Al1 As3 Ga2(010) in #44, 12.2 Å film
functional: HSE06@PBE
theoretical energy gap: 1.60 eV

Al6 Cu1 Ni2 Pt1 in #156
functional: EAM (force field)
min. optical phonon freq. at Γ (imag. as negative): 41.32 cm⁻¹

antifluorite dilithium selenide(111), 17.2 Å film
functional: DFT (r2SCAN)
theoretical energy gap: 3.68 eV

ZnTe in F-43m
functional: DFT (PBE)
theoretical direct band gap: 1.124 eV
experimental value: band gap = 2.26 eV

Bi1 Sn1(100) in #119, 12.4 Å film
functional: DFT (PBEsol)
work function Φ: 3.98 eV

CuO (copper monoxide) in #131
functional: BLYP
average volume per atom: 11.7 Å^3/atom
experimental value: CuO (C2/c): volume = 9.85 Å³/atom (diffraction)

ZrMo2WTe8 in Pm
functional: rVV10
remark: doubtful: the cell and its end members may not have kept one structure
enthalpy of mixing ΔH$_{mix}$ from the Pm end members ZrMo$_3$Te$_8$ and ZrW$_3$Te$_8$: -1.614 meV atom⁻¹

TaNbVN3 in P3, neutral Nb vacancy, 36-atom cell
functional: DFT (r2SCAN)
DOS near E$_F$ (about ±0.4 eV): 0.263 states/eV per atom

C4 Ge1 Si5 in #8
functional: DFT (LDA)
DOS near E$_F$ (about ±0.4 eV): 0.100 states/eV per atom

Br1 N1 Ti2(11-20) in #187, 4.6 Å film
functional: DFT (PBE)
DOS near E$_F$ (about ±0.2 eV): 0.908 states/eV per atom

C2 Hf1 N4 Ru1 Ti4 in #5
functional: MACE-MPA-0 (machine-learned potential)
average volume per atom: 10.0 Å^3/atom

alpha-gallium sesquioxide, Zr$_{Ga}$ defect, 12.5% Zr
functional: DFT (r2SCAN)
lattice parameter a: 5.109 Å
lattice parameter c: 13.77 Å
average distance from the impurity site to the 6 nearest atoms: 2.125 Å
per-atom volume change ΔV/V$_0$: 6.761 %

hcp lanthanum metal(0001), 14.9 Å film
functional: DFT (r2SCAN)
DOS near E$_F$ (about ±0.2 eV): 2.334 states/eV per atom

C1 O4 Si1 in #20
functional: DFT (PBEsol)
low-frequency dielectric constant: 5.2

anticotunnite sodium monosulfide, Cd$_{Na}$ defect (3-fold site), 1 in 16
functional: revPBE
remark: doubtful
total spin moment m$_s$ of the cell: 0.925 Bohr magnetons

rock-salt AgCl in Fm-3m, (110) surface, 9.6 Å film
functional: HSE06@PBE
electron affinity (EA): 4.20 eV
experimental value: AgCl (Fm-3m): electron affinity = 3 eV

Ga1 In1 S1 Se1, sheet
functional: hybrid DFT (HSE06)
remark: doubtful
E$_{vac}$ − E$_{VBM}$: 6.42 eV

Ge1 N4 Si2 in #122, In$_{Si}$ defect, 12.5% In
functional: vdW-DF-cx
total spin moment m$_s$ of the cell: 1 Bohr magnetons
highest spin moment of any atom: 0.149 Bohr magnetons

Hf1 Pt1 S2 Se2 in #6, sheet, 2 layers
functional: r2SCAN+D3(BJ)
remark: doubtful
E$_{vac}$ − E$_{VBM}$: 5.37 eV

C3 Hf1 Ta2 in #71, neutral V$_{Hf}$ defect, 30-atom cell
functional: DFT (LDA)
average nearest-neighbor outward relaxation at the defect site: 0.033 Å
maximum host-atom displacement Δr$_{max}$: 0.102 Å

C1 Nb1 Ti1(11-20) in #156, 4.6 Å film
functional: DFT (PBE)
E$_{surf}$: 2.68 J/m²

Cd5 Hg1 S6 in #156, neutral V$_{S}$ defect (site 2 of 6), 36-atom cell
functional: DFT (PBEsol)
average nearest-neighbor outward relaxation at the defect site: -0.417 Å
maximum host-atom displacement Δr$_{max}$: 0.684 Å

InP (indium monophosphide) in #119, Si$_{P}$ defect, under -1.5% of biaxial strain in the (001) plane, 1 in 16
functional: DFT (PBE)
lattice parameter a: 4.147 Å
lattice parameter c: 6.074 Å
average distance from the impurity site to the 4 nearest atoms: 2.565 Å
per-atom volume change ΔV/V$_0$: 0.329 %

CrSiTe$_3$ (chromium silicon tritelluride) in #148, Al$_{Si}$ defect, 1 in 6
functional: rev-vdW-DF2
substitution energy: -0.10 eV